Simulation summary

* NiCo₂Fe₂ (No. 107), (100) face, 7.4 Å film: vdW-DF-cx (remark: doubtful: it includes the strain energy of another functional's geometry) surface energy 3.16 J/m2
* HfTa4Nb5 (P4/mmm): PET-OMat-S (machine-learned potential) formation energy 0.03 eV/atom
* Ni₅Fe₄Mn (No. 83), (110) face, 15.6 Å film: r2SCAN meta-GGA work function 4.16 eV
* In₃Y₁₀Te₃ (No. 189), neutral In-on-Te antisite defect (In_Te), 32-atom cell, from the pure elements: DFT-LDA (remark: doubtful: it includes the strain energy of another functional's geometry) formation energy 1.51 eV
* Sc3AgIn2 (P4/mmm), (110) surface, 4.7 Å film: DFT-LDA density of states within about 0.2 eV of the Fermi level 1.369 states/eV per atom
* Bi₂Sb₄Se₃Te₆ (No. 1), substitutional As impurity at the Se site (As_Se) (next to 1 Bi and 5 Sb), 1 in 6: PET-MAD-S 1.6+D3(BJ) (machine-learned potential) substitution energy 0.97 eV
* H₄MnAs₃NS₆ (No. 146), substitutional P impurity at the N site (P_N), 1 in 4: optPBE-vdW net spin moment of the cell 20 μB, largest spin moment on one atom 4.260 μB
* Hf2ZrS2Se4, neutral S-on-Se antisite (next to 2 Hf and 1 Zr) in a sheet, 27-atom cell: r2SCAN meta-GGA electron affinity 5.06 eV
* Al₃Pt₄Sc (No. 166), neutral Sc vacancy (V_Sc), 32-atom cell, from the pure elements: DFT (PBEsol) formation energy 3.69 eV
* Sr₂AsI (No. 166), (11-20) face, 4.6 Å film: HISS calculated smallest direct gap 2.026 eV
* PdCs₂S₂ (No. 36), (100) face, 3.7 Å film: HSE12+SOC calculated band gap 2.06 eV
* Mn₂Fe₃VGe₂N₂ (No. 42): PBEsol+DMFT calculated band gap 0.00 eV
* Mg2Si (Fm-3m), (111) surface, 3.7 Å film: r2SCAN meta-GGA calculated smallest direct gap 1.426 eV; vs experiment: bulk Mg2Si (Fm-3m): smallest direct gap 2.17 eV
* InCuBa₃ (No. 12), (110) face, 8.4 Å film: r2SCAN meta-GGA surface energy 0.35 J/m2
* YNbSi (I4/mmm), (100) surface, 5.9 Å film: DFT (PBEsol) surface energy 1.96 J/m2
* strontium tungstate (SrWO₄) (No. 15), substitutional Ti impurity at the Sr site (Ti_Sr), 1 in 4: DFT (PBEsol) lattice constant a 7.301 Å, lattice constant b 11.53 Å, lattice constant c 5.211 Å, mean distance from the doped site to its 8 nearest neighbours 2.433 Å, change in volume per atom -6.901 %
* InZnLaCa, film with its surfaces parallel to the (110) planes, about 8 Å thick, with Sr for the outermost Ca: GAM density of states within about 0.2 eV of the Fermi level 0.743 states/eV per atom
* CoNbSi (No. 129), (001) face, 18.5 Å film: r2SCAN meta-GGA work function 3.29 eV
* LaCa₄ (No. 166): PET-OMat-S (machine-learned potential) bulk modulus 18 GPa
* AlW₂Ti₂C₃ (No. 187): r²SCAN+SOC density of states within about 0.4 eV of the Fermi level 0.495 states/eV per atom
* Al₂In₄AsSb₅ (No. 5): HSE06 hybrid DFT volume 31.7 Å³/atom
* GaCo₅Mn₆ (No. 65), (010) face, 18.1 Å film: HSE06 hybrid DFT work function 4.05 eV
* TiHfSe₃Te (No. 11), substitutional Ta impurity at the Ti site (Ta_Ti), 1 in 4: rVV10 substitution energy 1.09 eV
* IrNi3Si2 (Pmc21), neutral Si vacancy (next to 1 Ir and 8 Ni), 24-atom cell, from the pure elements: SevenNet-l3i5 (machine-learned potential) formation energy 2.54 eV
* Cu2ZnSnS4 (I-42m): GW (G0W0 from r²SCAN) calculated widest gap near the Fermi level 0.438 eV, calculated gap between filled and empty levels 0.438 eV
* MgSc3Ir2, (110) film, about 9 Å thick (on the ordered crystal's own axes), with Rh for the outermost Ir: r2SCAN meta-GGA calculated band gap 0.00 eV
* A15 iron: HSE06 hybrid DFT calculated band gap 0.00 eV; vs experiment: Fe (Im-3m): band gap 0 eV (a metal, no gap)
* Pb₂GeBr₆ (No. 162), 2D sheet, 1 layer: SG4 ionization energy 6.53 eV
* KHBr2 (P63/mmc), (11-20) surface, 12.8 Å film: HSEsol ionization energy 7.13 eV
* antifluorite magnesium germanide, (110) face, 13.5 Å film: HSE06 hybrid DFT electron affinity 3.29 eV
* Sc2CoSiGe (C2/m), (010) surface, 7.8 Å film: r2SCAN meta-GGA surface energy 2.09 J/m2
* W₃Ti₂C₂N₃ (No. 156), neutral N vacancy (V_N) (site 3 of 3), 40-atom cell: r2SCAN meta-GGA density of states within about 0.4 eV of the Fermi level 0.355 states/eV per atom, spin polarisation near the Fermi level -3.34 %, largest spin moment on one atom 0.570 μB